First-principles data

According to DFT-r2SCAN, GaAlNP (space group P3m1) has a lattice constant a of 3.513 Å, a lattice constant c of 5.800 Å, a density of 3.795 g/cm³ and a mean distance to the nearest neighbour of 2.034 Å.

At the SevenNet-0 (machine-learned potential) level, PbRuO3 (space group Pm-3m) shows a formation energy of -0.93 eV per atom.

According to DFT-PBEsol, Zn5S4Se (space group Cm) has a volume of 19.8 Å³ per atom.

According to mBJ, GeSi2 (space group C2/c) ((001)-plane biaxial strain: -3.6%) has a hole mass (harmonic mean over directions) of 0.264 m_e.

According to PBEsol+D3, AuP2SbSe6 (space group C2) (remark: doubtful: it includes the strain energy of another functional's geometry) has a formation energy of -0.04 eV per atom.

At the MACE-MPA-0 (machine-learned potential) level, FeCo2Ni (space group P3m1) (remark: without LO-TO splitting) shows a highest zone-center phonon of 243 cm⁻¹.

At the PET-OMat-S (machine-learned potential) level, ScAlO3 (space group R3c) shows a shear modulus (Hill average) of 97.30 GPa, a Young's modulus (Hill average) of 246.9 GPa, an elastic constant C11 of 359.4 GPa, an elastic constant C12 of 163.8 GPa, an elastic constant C13 of 91.58 GPa and an elastic constant C33 of 244.8 GPa. Measurements on ScAlO3 (perovskite, Pnma) find a shear modulus of 140 GPa (isotropic aggregate value).

According to SevenNet-l3i5 (machine-learned potential), γ-TiCu (+1.6% [100] uniaxial strain) has a volume of 14.4 Å³ per atom. Experiment gives unstrained TiCu (P4/nmm) a volume of 14.22 Å³/atom (diffraction).

According to DFT-PBE, Nb2CrN3 (space group Immm) has a lattice constant a of 3.075 Å, a lattice constant b of 4.320 Å, a lattice constant c of 9.233 Å, a density of 7.579 g/cm³ and a mean distance to the nearest neighbour of 2.122 Å.

According to PET-OMat-S (machine-learned potential), WHfS3Te (space group P3m1) (remark: doubtful: it includes the strain energy of another functional's geometry) has a formation energy of -0.80 eV per atom.

At the vdW-DF-C09 level, rock-salt CdO shows a formation energy of -1.41 eV per atom. As measured, it has a formation enthalpy of -61.7 kcal/mol (monteponite, 298 K).

At the MACE-MPA-0 (machine-learned potential) level, Ta3NbRu4 (space group Pmmm) (P = 6 GPa) shows a volume of 15.7 Å³ per atom.